SnGe3TeSe2S (Pm, no. 6), SL with (m, n) = (1, 1); GW (G₀W₀@PBE); computed band gap 0.81 eV
cubic perovskite LaGaO3; PBE+D3(BJ); computed band gap 3.22 eV [measured: LaGaO3 (Pnma): band gap = 4.4 eV]
ScNbO4 (Cmmm); hybrid DFT (HSE06); computed band gap 3.56 eV [measured: ScNbO4 (monoclinic wolframite-type, P2/c): band gap = 4.8 eV (powder, UV-vis diffuse reflectance)]
GeSi3 (P3m1, no. 156); hybrid DFT (HSE06); computed band gap 1.00 eV
Bi2Se3, sheet; hybrid DFT (HSE06); computed band gap 1.51 eV
In2B2N2SbAs (R3m, no. 160), SL with (m, n) = (2, 2); DFT (r2SCAN); computed band gap 0.00 eV
Y4AlGaN6 (P-3m1, no. 164), SL with (m, n) = (1, 1); SCAN; computed band gap 1.15 eV
InAlSbP (Pmm2); HSE06@PBE; computed band gap 0.88 eV